DFT results

compound & space group & system & functional & remark & result & measured \\
\hline
CdHgSeTe(11-20) & P3m1 & 9.1 Å thin film & r2SCAN & - & ionization potential (IP) 5.6 eV & - \\
IrMoO5 & Amm2 & V_O^× (next to 1 Ir and 2 Mo), 28-atom host supercell, chemical potentials taken from the elemental phases & PBE & doubtful: it includes the strain energy of another functional's geometry & defect formation energy 3.2 eV & - \\
TaMoS2Se2 & P-6m2 & As_S, 1/8 substitution & PBE+D3(BJ) & - & unit-cell parameter a 3.295 angstrom; lattice parameter c 12.28 angstrom; average of the 3 shortest interatomic distances from the doping site 2.598 angstrom; relative change in volume per atom 0.089 % & - \\
TiVTe4 & P2/m & nanosheet, layer count 1 & PBE+D3(BJ) & - & cleaving energy 0.6 J/m² & - \\
laitakarite (Bi4Se3) & - & Pb_Bi (next to 6 Se), with 25% lead & rev-vdW-DF2 & - & calculated E_LUMO − E_HOMO 0.000 eV & - \\
Sc3AlN4 & I4/mmm & Sn substituting for Sc (site 2 of 2), 1 in 12 & PBE & - & unit-cell parameter a 4.449 angstrom; lattice parameter c 8.819 angstrom; average of the 6 shortest interatomic distances from the doping site 2.247 angstrom; relative change in volume per atom 0.209 % & - \\
PbSnTe2(110) & P4/mmm & 6.4 Å thin film & LDA & - & ionization potential (IP) 4.5 eV & - \\
Si4GeC3 & P3m1 & - & AM05 & doubtful: it includes the strain energy of another functional's geometry & formation energy 0.1 eV per atom & - \\
Pb2MoWO8 & I-4 & - & r2SCAN & - & calculated bandgap 3.2 eV & - \\
CSi3 & P3m1 & neutral Si vacancy (next to 3 C), 36-atom cell & LDA & - & DOS near E_F (about ±0.4 eV) 0.163 states/eV per atom & - \\
rock salt lutetium monoselenide & - & Y_Lu, 1/16 substitution & PBEsol & - & DOS near E_F (about ±0.4 eV) 0.496 states/eV per atom & - \\
Co3Au & Pm-3m & - & EAM (force field) & - & polycrystalline shear modulus in the Voigt-Reuss-Hill approximation 53.16 GPa; polycrystalline Young's modulus (Hill) 144.7 GPa; largest normal-mode wavenumber at the simulation cell's Brillouin-zone center 249.3 1/cm; mixing energy relative to Au and Co in the Fm-3m structure -35.84 meV/atom; Poisson's ratio (Hill) 0.361; polycrystalline longitudinal elastic wave velocity v_l 4.459 km s⁻¹ & - \\
dinickel germanide(010) & Pnma & 7.6 Å thin film & r2SCAN & - & DOS near E_F (about ±0.2 eV) 0.608 states/eV per atom & - \\
InAlPSb & P3m1 & - & PET-OMAD-S (machine-learned potential) & - & B_0 56 GPa & - \\
columbite titanium dioxide & - & Cl_O, 1/16 substitution & r2SCAN & - & unit-cell parameter a 4.638 angstrom; unit cell dimension b 5.679 angstrom; lattice parameter c 4.960 angstrom; average of the 3 shortest interatomic distances from the doping site 2.363 angstrom; relative change in volume per atom 6.206 % & - \\
face-centered cubic aluminum(111) & - & 13.8 Å thin film & WC & - & work function 4.1 eV & work function = 4.25 eV (fcc, (111) face) \\